DFT results

- B2NSb, 2D sheet, biaxial in-plane strain ε = +1.5%: PBE0@PBE valence band maximum below the vacuum level 5.31 eV
- AlGa2N3 (Cmc21, #36): PET-OMAD-S (machine-learned potential) E_form -0.91 eV per atom
- HfFeGe (P63/mmc): r²SCAN E_form -0.30 eV per atom
- RuCo2Ni2Si10 (R3m, #160): GGA-PBEsol density of states N(E) averaged over approximately E_F ± 0.4 eV 0.271 states/eV per atom
- NaAlTe2 (I-42d, #122): DFT-LDA single-crystal elastic constant C44 11.07 GPa
- BiInF6 (P3, #143): optPBE-vdW calculated band gap 3.78 eV
- iron distannide (FeSn2) (Fddd, #70), magnetic moments reversed on every other (010) plane: HSE atomic volume 20.7 Å^3/atom; vs measured: FeSn2 (I4/mcm): volume = 18.97 Å³/atom (diffraction)
- Co3Pd2 (P4/mmm, #123): LDA (VWN) density of states N(E) averaged over approximately E_F ± 0.2 eV 1.257 states/eV per atom, spin polarization near E_F -73.01 %, largest atomic spin magnetic moment 1.890 μ_B
- Mn2Pt3Au3 (Pmmm): GGA-PBEsol compression modulus 202 GPa
- Rb2KAg3Sb2 (R-3m, #166), biaxially strained by -2% in the (10-10) plane: GGA-PBEsol strain energy 2.540 meV/atom, mean in-plane normal stress in the tension-positive convention -0.629 GPa
- laitakarite (Bi4Se3) (R-3m, #166): r²SCAN+D3(BJ) atomic volume 30.6 Å^3/atom; vs measured: volume = 30.08 Å³/atom (diffraction)
- spinel ZnTi2O4: BEEF-vdW (remark: doubtful: the cells may be in different spin or electronic states, so their differences needn't come from the stated change) atomic volume 11.2 Å^3/atom